First-principles data

[DFT-r2SCAN] GaO(OH) in Pmn21: volume = 11.1 Å³/atom; vs measured: GaO(OH) (Pnma): volume 8.19 Å³/atom (diffraction)